DFT results

PBE run on layered perovskite Sr₂MoO₄, at p = 12 GPa finished: calculated energy band gap = 0.0 eV [experiment: Sr2MoO4 (I4/mmm) at ambient pressure: band gap 0 eV (a metal, no gap)]
HSE06 run on In1 N3 Sc2 (No. 164), with the lattice vectors of YSc₂N₃ finished: calculated minimum direct band gap = 3.272 eV
r2SCAN run on Mn1 Se2 Ta1 Te2 (No. 187) (remark: not the ground state) finished: average DOS within approximately ±0.2 eV of the Fermi level = 0.426 states/eV per atom, spin polarization P close to the Fermi level = -0.94 %, largest on-site spin moment = 3.433 μB
PBEsol run on H1 Sc1 Te3 Zn2 (No. 187), with the lattice vectors of ScZn₂Te₃F finished: average DOS within approximately ±0.2 eV of the Fermi level = 0.154 states/eV per atom
r2SCAN run on cubic KNbO₃ finished: calculated minimum direct band gap = 2.636 eV
PET-OMAD-S (machine-learned potential) run on As1 In6 P5 (No. 8) finished: mean atomic volume = 26 Å³ per atom
PBEsol run on Ag1 Co1 (No. 187) (remark: doubtful) finished: magnetization M = 0.9 μ_B/atom
LDA run on La4 O4 S1 Se1 (No. 10), +2.4% equibiaxial strain in (001) finished: calculated energy band gap = 2.3 eV
PBEsol run on CoCu (P-6m2), on the lattice of CoPd finished: mean nearest-neighbor separation = 2.602 angstrom, average nearest-neighbor distance at the 12-coordinate Cu site = 2.627 angstrom
PBEsol run on HgZn2Pb (F-43m) finished: calculated energy band gap = 0.0 eV
PBEsol run on B2 Hf1 (No. 191), with the lattice vectors of AlB₂ finished: elastic constant C33 = 743.7 GPa, elastic constant C44 = 421.1 GPa, ν (Hill average) = 0.181, polycrystalline longitudinal elastic wave velocity v_l = 8.407 km/s, transverse elastic wave velocity in the polycrystal = 5.249 km/s, θ_D from the mean sound velocity = 844.9 K [experiment: unstrained B2 Hf1 (P6/mmm): Poisson's ratio 0.12 (polycrystal), Debye temperature 550 K]
PBE+rVV10L run on Lu1 Na1 S1 Se1 (No. 109), [110] axis strained uniaxially by +1% finished: hole eff. mass (directional harmonic avg.) = 0.515 m_0
PET-OMAD-S (machine-learned potential) run on N1 Y1 (No. 194), starting from the NiAs-type structure finished: ΔH_f = -1.5 eV/atom [experiment: N1 Y1 (fcc, Fm-3m): formation enthalpy -71.5 kcal/mol (298 K)]
AM05 run on C15 CaPd₂ finished: average DOS within approximately ±0.2 eV of the Fermi level = 0.580 states/eV per atom
LAK run on Fe1 Ni1 (No. 187) finished: magnetization M = 1.8 μ_B/atom [experiment: Fe0.5Ni0.5 (alloy, Fm-3m): saturation moment per atom 1.56 μB (single crystal, 300 K, disordered, volume magnetization)]
r2SCAN run on Ca2 H3 N1 O6 (No. 189) finished: m_e* = 1.97 m_0
vdW-DF-cx run on Fe1 La1 Si1 (No. 129), [001] axis strained uniaxially by -4.5% finished: average DOS within approximately ±0.2 eV of the Fermi level = 0.873 states/eV per atom, strain energy per atom = 10.56 meV atom⁻¹, axial stress under uniaxial loading (tensile positive) = -4.161 GPa
r2SCAN+D3(BJ) run on Cd4 S5 Te1 Zn2 (No. 156), at p = 1 GPa finished: mean atomic volume = 24 Å³ per atom
PBEsol run on Mg1 Nb2 O6 (No. 136) finished: calculated energy band gap = 2.1 eV [experiment: Mg1 Nb2 O6 (Pbcn): optical gap 4.2 eV (single crystal, 15 K, optical absorption edge)]
PBE+D3(BJ) run on Hg3 Na1 O2 (No. 51) finished: mean atomic volume = 20 Å³ per atom
MACE-MPA-0 (machine-learned potential) run on Hg2 Th1 (No. 194) (remark: doubtful: it relaxed to a cell whose proportions differ from the given one's by over 8%; without LO-TO splitting) finished: ω_max(Γ) = 125 cm^-1
HSE06@PBE run on ordered Hf₀.₅Zr₀.₅O₂ (No. 12), C2/m configuration, 75% heteroatomic pairs finished: calculated energy band gap = 6.0 eV
HSE06@PBE run on ordered AgCl₀.₅I₀.₅ (No. 166) finished: calculated minimum direct band gap = 1.732 eV
LAK run on Cu3Al2S6 (R3) finished: average DOS within approximately ±0.4 eV of the Fermi level = 0.538 states/eV per atom